1. ordered Sc0.25Ga0.25Al0.5N (space group P3m1): GW (G₀W₀@PBE) computed bandgap 4.24 eV
2. Sr2CrGeO6 (space group Fm-3m), on the lattice of Sr2CrSnO6: DFT (r2SCAN) electronic density of states near the Fermi level (within about 0.2 eV) 0.413 states/eV per atom, DOS spin polarization near EF 98.32 %, maximum site-projected spin moment 2.260 Bohr magnetons
3. SiGa (space group Fm-3m): DFT (r2SCAN) electronic density of states near the Fermi level (within about 0.2 eV) 0.377 states/eV per atom, mean magnitude of the group velocity on the Fermi surface 14.39 10⁵ m/s
4. BZO (space group I4/mcm), -0.5% uniaxial strain along [001]: DFT (PBEsol) (remark: without LO-TO splitting) highest Γ-point phonon frequency 795 cm^-1 [lab value: unstrained BaZrO3 (cubic perovskite, Pm-3m): highest zone-centre phonon = 516 cm⁻¹ (single crystal, infrared reflectivity with Kramers-Kronig analysis)]
5. ZrPtSe4, sheet: PBE+SOC EA 4.79 eV
6. TeI2 (space group P42/mnm), at 0.5 GPa: HSE06@PBE computed lowest direct band-gap energy E_dir 1.307 eV
7. ordered Hf0.5Zr0.5O2 (space group P21/m): HSE06@PBE computed lowest direct band-gap energy E_dir 6.330 eV
8. tungsten mononitride (space group P63/mmc): DFT (PBE) electronic density of states near the Fermi level (within about 0.2 eV) 0.397 states/eV per atom, mean magnitude of the group velocity on the Fermi surface 8.003 10⁵ m/s
9. wurtzite Si0.5Ge0.5 (space group P63mc): DFT (PBEsol) ΔE relative to Imm2 17.03 meV/atom
10. TaMoS4 (space group P-6m2), +1.5% biaxial strain in the (0001) plane: rev-vdW-DF2 computed bandgap 0.00 eV
11. InGaAlP3 (space group Imm2): PBE+D3(BJ) conduction-band effective mass 0.15 mₑ
12. epsilon-iron monosilicide (space group P213), +2% biaxial strain in the (111) plane, other dimensions held: DFT (PBEsol) nearest-neighbor distance averaged over all atoms 2.291 Å, d_min(Fe–first shell) 2.270 Å, longest Fe bond length in the first coordination shell 2.768 Å
13. AuAlS2 (space group P-3m1): DFT (PBEsol) computed lowest direct band-gap energy E_dir 1.065 eV
14. Nb2SSe3 (space group P-6m2): GFN1-xTB (tight binding) volume 17.2 Å³/atom
15. Li2CdSiS4 (space group I-4): DFT (PBE) static dielectric constant κ 7.9
16. ordered Sn0.25Si0.75 (space group R3m), +1.5% uniaxial strain along [0001]: CHGNet 0.3.0 (machine-learned potential) volume 23.9 Å³/atom